| formula | space group | system | measured | method | remark | result |
|---|---|---|---|---|---|---|
| TiSTe | - | sheet, +3% uniaxial strain along a shortest lattice vector, other dimensions held | - | BLYP | doubtful | ionization energy 4.70 eV |
| tetragonal intermetallic MoRu2Co | P4/mmm | - | - | GGA-PBE | - | K_0 284 GPa |
| rhombohedral ScInN2 (scandium indium nitride) | R-3m | - | - | HSE03 | - | theoretical lowest direct bandgap 3.539 eV |
| hexagonal ScV2N2Br | P-6m2 | - | - | TPSS | - | D(E) averaged from about 0.2 eV below to about 0.2 eV above E_F 0.753 states/eV per atom |
| cubic SrCdDySbO6 | F-43m | - | - | MACE-MPA-0 (machine-learned potential) | without LO-TO splitting | highest optical phonon frequency at Γ 780 cm⁻¹ |
| Pb2SnTiO6 | Amm2 | - | - | SevenNet-0 (machine-learned potential) | - | modulus of rigidity (Hill average) 31.62 GPa; Young's modulus E in the Hill approximation 81.44 GPa; Poisson's ratio ν_H in the Hill approximation 0.288; polycrystalline longitudinal sound velocity 3.779 km/s; v_t (polycrystal) 2.063 km/s; Θ_D (elastic) 277.0 K |
| monoclinic In2AlAs3 (indium aluminum arsenide) | Cc | - | - | GGA-PBEsol | - | a 7.277 Å; unit-cell parameter b 12.62 Å; c 7.277 Å; crystal density 5.072 g cm⁻³; mean distance to the closest neighbouring atom 2.517 Å; lattice angle β of the conventional cell 109.4 ° |
| AuYH4 | Cmmm | - | - | r2SCAN+rVV10 | - | V/N 10.8 A^3/atom |
| cubic MnFe2Ge (manganese iron germanide) | Fm-3m | - | - | GGA-PBE | - | crystal density 8.626 g cm⁻³; mean distance to the closest neighbouring atom 2.464 Å; a 5.690 Å; mean distance between the iron site and the 8 closest atoms 2.464 Å |
| GeSi3O8 | Fmm2 | - | - | SevenNet-0 (machine-learned potential) | - | formation energy -2.51 eV/atom |
| MoReS4 | P-6m2 | - | - | r²SCAN | - | magnetization M 0.15 μ_B/atom |
| rhombohedral InTe (indium telluride) | R3m | - | InTe (Fm-3m): volume 29.22 Å³/atom (diffraction) | PBE+D3 | - | V/N 36.9 A^3/atom |